| Crystal | Symmetry | Case | Theory | Remark | Result | lab value |
|---|---|---|---|---|---|---|
| LaLuNi4Ga2 | P-6m2 | - | PBEsol | - | density of states within about 0.2 eV of the Fermi level 0.582 states/eV per atom; shear modulus (Hill average) 39.10 GPa; Young's modulus (Hill average) 103.7 GPa; elastic constant C11 193.8 GPa; elastic constant C12 95.52 GPa; elastic constant C13 58.73 GPa | - |
| GeSiO₃ | Pm-3m | on the lattice of GeTiO3 | rev-vdW-DF2+U | - | computed band gap 0.46 eV | - |
| CrPt4Cu3 | I4/mmm | - | r2SCAN | doubtful: it includes the strain energy of another functional's geometry | energy of formation -0.25 eV per atom | - |
| β-brass (ZnCu) | - | +1.5% biaxial strain in the (111) plane | PET-OMAD-S (machine-learned potential) | - | volume 12.6 Å³ per atom | unstrained ZnCu (Pm-3m): volume 12.77 Å³/atom (diffraction) |
| Pt₂VSe₃Te₃ | P31m | - | r2SCAN+D3(BJ) | - | energy of formation -0.44 eV per atom | - |
| C₃H₆N₈O | P2₁/c | at 1 GPa | PET-OMat-S+D3(BJ) (machine-learned potential) | - | volume 9.2 Å³ per atom | C3H6N8O (P21/c) at ambient pressure: volume 9.62 Å³/atom (116 K, diffraction) |
| FeCo2Ga | Fm-3m | at 3 GPa | r2SCAN | - | volume 11.2 Å³ per atom | FeCo2Ga (Fm-3m) at ambient pressure: volume 11.80 Å³/atom (diffraction) |
| IrRuLaAsP | C222 | - | PBEsol | - | volume 18.2 Å³ per atom | - |